Computed values

At the PET-OMat-S (machine-learned potential) level, monoclinic CdAgAsS3 (space group Cc) shows an enthalpy of formation of -0.28 eV atom⁻¹.

According to PET-OMAD-S (machine-learned potential), a nanosheet of monoclinic SnHfSe4 (space group C2/m) (number of layers: 1) (remark: doubtful: it includes the strain energy of another functional's geometry) has an enthalpy of formation of -0.78 eV atom⁻¹.

According to revPBE, monoclinic TiGeSi (space group C2/c) (remark: doubtful: it includes the strain energy of another functional's geometry) has an enthalpy of formation of -0.40 eV atom⁻¹.

At the PBEsol level, TiNiSi2 (space group P4/mmm) shows an enthalpy of formation of -0.60 eV atom⁻¹.

According to LDA, Y2Sc3AlN6 (space group C2/m) (remark: doubtful: it includes the strain energy of another functional's geometry) has an enthalpy of formation of -2.22 eV atom⁻¹.

At the MACE-MPA-0+D3(BJ) (machine-learned potential) level, monoclinic SnSi3Ge2N8 (space group Pm) shows an enthalpy of formation of -0.63 eV atom⁻¹.

According to PBE+D3(BJ), a nanosheet of trigonal stannic oxide (space group P-3m1) (number of layers: 1) has an enthalpy of formation of -1.43 eV atom⁻¹.

At the PET-MAD-S 1.6 (machine-learned potential) level, WTi3C4 (space group R-3m) shows an enthalpy of formation of -0.80 eV atom⁻¹.

According to PBEsol, monoclinic iron(III) tantalate (space group C2/m) has an enthalpy of formation of -2.27 eV atom⁻¹.

At the PET-OMat-S (machine-learned potential) level, In7P5As2 (space group R3m) shows an enthalpy of formation of -0.23 eV atom⁻¹.

At the PBEsol level, orthorhombic La4O2Se3S (space group Pmc2_1) shows an enthalpy of formation of -2.62 eV atom⁻¹.

At the PBE level, monoclinic ZnCd3SeSTe2 (space group Cm) shows an enthalpy of formation of -0.53 eV atom⁻¹.

According to r²SCAN, a nanosheet of ordered Sc2Se0.5Te2.5 (remark: doubtful: it includes the strain energy of another functional's geometry) has an enthalpy of formation of -1.32 eV atom⁻¹.

According to revPBE+D3(BJ), In2SeS (space group Cm) (remark: doubtful: it includes the strain energy of another functional's geometry) has an enthalpy of formation of -0.57 eV atom⁻¹.

At the PBE level, FeNiZnSn (space group P4mm) shows an enthalpy of formation of 0.08 eV atom⁻¹.

According to r²SCAN, indium(III) antimonide-I (remark: doubtful: it includes the strain energy of another functional's geometry) has an enthalpy of formation of -0.23 eV atom⁻¹. Experimentally, it has a formation enthalpy of -30.5 kJ/mol.

According to PET-MAD-S 1.6 (machine-learned potential), tetragonal Ca2SrF6 (space group I4/mmm) has an enthalpy of formation of -4.26 eV atom⁻¹.

At the PBE+D3(BJ) level, A-lanthana (remark: doubtful: it includes the strain energy of another functional's geometry) shows an enthalpy of formation of -3.42 eV atom⁻¹. Measurements on it find a formation enthalpy of -1794.1 kJ/mol (298 K).

According to r²SCAN, monoclinic SnMgSi2O6 (space group C2/c) has an enthalpy of formation of -2.69 eV atom⁻¹.

At the PET-MAD-S 1.6+D3(BJ) (machine-learned potential) level, Sn2SSe3 (space group C2/m) shows an enthalpy of formation of -0.47 eV atom⁻¹.

At the LDA level, AgInSe2 (space group P3m1) shows an enthalpy of formation of -0.29 eV atom⁻¹. In the lab, AgInSe2 (I-42d) shows a formation enthalpy of -241.8 kJ/mol.

At the PBE+D3(BJ) level, NbWS4 (space group Cm) shows an enthalpy of formation of -1.06 eV atom⁻¹.

According to PBE+D3(BJ), rutile-type silicon dioxide has an enthalpy of formation of -2.70 eV atom⁻¹. In the lab, SiO2 (P42/mnm) shows a formation enthalpy of -874.4 kJ/mol, or -3.0207 eV/atom (stishovite, 298 K).

At the rVV10 level, a sheet of BaSrHf2Se12 (remark: doubtful: it includes the strain energy of another functional's geometry) shows an enthalpy of formation of -0.73 eV atom⁻¹.

At the r²SCAN level, monoclinic AlGa7Sb3As5 (space group Pm) (remark: doubtful: it includes the strain energy of another functional's geometry) shows an enthalpy of formation of -0.37 eV atom⁻¹.

According to PET-OMAD-S (machine-learned potential), trigonal ordered InP0.5Sb0.5 (space group P3m1) has an enthalpy of formation of -0.08 eV atom⁻¹.

At the r2SCAN+D4 level, a nanosheet of monoclinic Ga5InTe6 (space group Cm) (number of layers: 1) (remark: doubtful: it includes the strain energy of another functional's geometry) shows an enthalpy of formation of -0.36 eV atom⁻¹.

At the PBEsol level, monoclinic Fe2GeS2Se (space group Pc) shows an enthalpy of formation of -0.53 eV atom⁻¹.

At the r2SCAN+rVV10 level, wurtzite magnesium telluride (remark: doubtful: it includes the strain energy of another functional's geometry) shows an enthalpy of formation of -1.03 eV atom⁻¹. When it is measured, the formation enthalpy is -208 kJ/mol (powder, tabulated experimental enthalpy).

According to PET-OMat-S (machine-learned potential), monoclinic Ni4PdIrZr2Si8 (space group Pm) has an enthalpy of formation of -0.50 eV atom⁻¹.

At the PBE level, monoclinic WTiGe2Si2 (space group C2) (remark: doubtful: it includes the strain energy of another functional's geometry) shows an enthalpy of formation of -0.24 eV atom⁻¹.

At the rVV10 level, monoclinic Hf3S2Se2Te2 (space group C2) shows an enthalpy of formation of -1.23 eV atom⁻¹.